Computed values

SnGe5N8 (space group F-43m), -0.8% biaxial strain in the (001) plane by HISS → calculated band gap 3.96 eV
SnBr2 (space group No. 12) by GW (G0W0 from r²SCAN) → calculated band gap 2.89 eV; vs experiment: SnBr2 (Pnma): band gap 3.4 eV (powder, 300 K, diffuse reflectance)
ZrPt2SSe5 (space group No. 156) by r²SCAN+D3(BJ) → calculated band gap 0.00 eV
SrW2O6 (space group No. 12), biaxially strained by -1.5% in the (001) plane, cell otherwise fixed by DFT-LDA → calculated band gap 1.26 eV